Simulation summary

Formula	Space group	System	Method	Remark	Result	expt.
Ge3Si2	R-3m	+4.5% biaxial strain in the (0001) plane	LDA	without LO-TO splitting	highest phonon wavenumber at q = 0 (without LO–TO splitting) 432 1/cm	-
tetragonal Nb₄W	I4/m, no. 87	under biaxial strain of +1.5% in the (001) plane, other dimensions fixed	r²SCAN	-	lowest optical-branch frequency at the BZ center (negative for an imaginary mode) 137.1 1/cm	-
monoclinic Cd₃Zn₂Se₄Te	Cm, no. 8	-	MACE-MPA-0 (machine-learned potential)	-	isotropic shear modulus μ (Hill approximation) 16.62 GPa; E_VRH 44.24 GPa; maximum phonon frequency at Γ (simulation cell) 198.6 1/cm; Hill-averaged Poisson ratio 0.331; longitudinal wave velocity of the polycrystalline aggregate 3.529 km s⁻¹; transverse sound velocity v_t of the polycrystalline aggregate 1.772 km s⁻¹	-
tetragonal YSi₂NbO₈	I4̄, no. 82	-	r²SCAN	-	lowest optical-branch frequency at the BZ center (negative for an imaginary mode) 178.6 1/cm; average κ_L at room temperature 10.49 W/mK; lattice thermal conductivity perpendicular to the c axis at room temperature 12.16 W/mK; c-axis phonon thermal conductivity κ_ph at room temperature 7.164 W/mK; κ_l,avg (300 K, no isotope scattering) 10.51 W/mK	-
rhombohedral Zn₂SiGeSe₆	R3, no. 146	+1.5% axial strain along [0001] at fixed cross-section	r²SCAN+rVV10	-	theoretical E_g 0.6 eV	-
monoclinic Li₂CS₃	P2₁/m, no. 11	-	r²SCAN+D3(BJ)	without LO-TO splitting	highest phonon wavenumber at q = 0 (without LO–TO splitting) 972 1/cm	-
rhombohedral Ge₇S₃Se₄	R3m, no. 160	-	PBEsol0	doubtful	theoretical smallest valence-to-conduction band gap at the same k-point 0.988 eV	-
β-W	-	+0.75% isotropic strain within the (001) plane	r²SCAN	without LO-TO splitting	highest phonon wavenumber at q = 0 (without LO–TO splitting) 248 1/cm	-
CdZnTe2	Pmm2	-2% biaxial strain in the (001) plane	AM05	-	theoretical E_g 0.8 eV	-
ScGa4AlAs6	P3m1	-	PBEsol	-	directionally averaged hole effective mass (harmonic mean) 0.209 m₀	-
tetragonal TiMoRu₃Co₃	P4̄m2, no. 115	-	SevenNet-0 (machine-learned potential)	-	lowest optical-branch frequency at the BZ center (negative for an imaginary mode) 80.69 1/cm	-
orthorhombic Ca₃MgO₄	Cmmm, no. 65	-	r²SCAN	-	average ε_∞ 3.478; static refractive index n(0) averaged over directions 1.865	-
orthorhombic Ta₃W₂Ti	Cmm2, no. 35	-	r²SCAN	-	D_calc 15.51 g cm⁻³; ⟨d_NN⟩ 2.764 Å; lattice parameter along the a axis 3.230 Å; unit cell dimension b 4.602 Å; unit cell dimension c 13.80 Å; average nearest-neighbor distance at the 8-coordinate Ti site 2.838 Å	-
monoclinic Ba₄PdPt₃Te₄	C2, no. 5	-	HISS	-	atomic volume 29 Å³ per atom	-
chalcopyrite AgGaS₂	I4̄2d, no. 122	-1.5% axial strain in the [001] direction	r²SCAN	-	ε_s 9	unstrained AgGaS2 (chalcopyrite, I-42d): static permittivity 8.37
tetragonal FePt	P4/nmm, no. 129	-	MS-PBEl	doubtful: it relaxed to a cell whose proportions differ from the given one's by over 8%	atomic volume 14 Å³ per atom	FePt (P4/mmm): volume 13.70 Å³/atom (diffraction)
rhombohedral ZnSiO₃	R3c, no. 161	-	PBEsol	-	theoretical smallest valence-to-conduction band gap at the same k-point 3.724 eV	-
orthorhombic YGaAl₂N₄	Pmm2, no. 25	+3.6% axial strain in the [010] direction	r²SCAN	-	lattice parameter along the a axis 3.286 Å; unit cell dimension b 6.900 Å; unit cell dimension c 4.351 Å; D_calc 4.521 g cm⁻³; ⟨d_NN⟩ 1.965 Å; shortest center-to-vertex distance in the Al coordination polyhedron 1.906 Å	-
trigonal AgRb₂GaF₆	P3̄m1, no. 164	-	r²SCAN+SOC	-	effective mass of electrons 0.63 m₀	-
SnCd4Se2Te3	Cm	on the lattice of SnGe4Se2Te3	HSE06	-	density of states within about 0.2 eV of the Fermi energy 0.117 states/eV per atom	-
cubic PbSe₂	Pa3̄, no. 205	under biaxial strain of +2.4% in the (111) plane, other dimensions fixed	LDA	-	strain energy E_s 9.623 meV/atom; mean biaxial stress (tension positive) 2.116 GPa	-
tetragonal SrBrI	P4/nmm, no. 129	-	r²SCAN	-	formation energy -2.3 eV per atom	-
tetragonal HfRuIrSi₂	I4̄m2, no. 119	-	PBEsol	-	density of states within about 0.2 eV of the Fermi energy 0.382 states/eV per atom; isotropic shear modulus μ (Hill approximation) 96.87 GPa; E_VRH 253.6 GPa; elastic stiffness constant C11 343.5 GPa; elastic stiffness constant C12 168.8 GPa; elastic stiffness constant C13 144.7 GPa	-
tetragonal K₂TeBr₄I₂	I4/m, no. 87	-	PBEsol	-	formation energy -1.1 eV per atom	-
rhombohedral Cr₃Bi₂	R3̄m, no. 166	-	PBEsol	without LO-TO splitting	highest phonon wavenumber at q = 0 (without LO–TO splitting) 326 1/cm	-
NaGaO2	R-3m	+3% biaxial strain in the (0001) plane	PET-OMat-S (machine-learned potential)	-	atomic volume 11 Å³ per atom	unstrained NaGaO2 (Pna21): volume 13.12 Å³/atom (diffraction)
tetragonal NaLiS	P4/nmm, no. 129	-	mBEEF	-	atomic volume 17 Å³ per atom	-
tetragonal HfTiZnIn	P4mm, no. 99	+2.4% isotropic strain within the (001) plane	HSE06	-	atomic volume 19 Å³ per atom	-
Cu2GeCl6	R-3	-	r²SCAN+D3(BJ)	-	effective mass of electrons 0.39 m₀	-
tetragonal PtZn₂	I4/mmm, no. 139	at the lattice parameters of PtAu₂	r²SCAN	-	⟨d_NN⟩ 2.704 Å; average nearest-neighbor distance at the 12-coordinate Zn site 2.936 Å	-
orthorhombic Nb₂Co₃NiSi₄	C222, no. 21	-	vdW-DF-C09	doubtful: it includes the strain energy of another functional's geometry	energy of mixing ΔE_mix (reference states: NbNi₂Si₂ and NbCo₂Si₂, both in space group I4/mmm) 8.106 meV/atom	-
hexagonal ZrTiCSe	P6̄m2, no. 187	-	HISS	-	density of states within about 0.2 eV of the Fermi energy 0.199 states/eV per atom	-